First-principles data

With HSE06+D3, we obtain for BeAl2Te4 (#121) a calculated Eg of 2.23 eV.
Calculations on YBi2O4Cl (P4/mmm) with HSE06 yield a calculated Eg of 2.39 eV. As measured, YBi2O4Cl (P4/mmm) has an optical gap of 2.5 eV (from a Tauc plot that assumes an indirect gap, at an unstated temperature, by diffuse reflectance, on a powder).
With HSE06, we obtain for TaReO6 (#4) a calculated Eg of 2.32 eV.
With r2SCAN, we obtain for BaSnI (#166) a calculated Eg of 0.00 eV.
With DD-r²SCANH with spin-orbit coupling, we obtain for CuBe2O2F (P63/mmc) a calculated Eg of 4.28 eV.
Calculations on MgBe2MoO6 (#148) with HSE06 yield a calculated Eg of 3.70 eV.
With r²SCAN+rVV10, we obtain for Cs2NaSbCl6 double perovskite a calculated Eg of 3.36 eV.
With HSE06, we obtain for AcSBr (Pnma) a calculated Eg of 3.83 eV.
With HSE06, we obtain for TlAs2O6 (#162) a calculated Eg of 2.17 eV.
Calculations on ZnAl2Se3S (#166) with HSE06 yield a calculated Eg of 2.54 eV.
With r2SCAN, we obtain for CsZrF5 (#15) a calculated Eg of 7.41 eV.
Calculations on TlCrVO7 (P1) with r²SCAN+U yield a calculated Eg of 2.34 eV.
With HSE06, we obtain for CsCuTeS3 (#198) a calculated Eg of 2.77 eV. As measured, CsCuTeS3 (cubic) has a band gap of 2.15 eV.
With r2SCAN, we obtain for lutetium oxyfluoride (#70) a calculated Eg of 4.87 eV.
Calculations on beta-germanium nitride (#176) with r²SCAN+rVV10 yield a calculated Eg of 2.69 eV.
Calculations on HfNbSe (#129) with HSE06 yield a calculated Eg of 0.00 eV.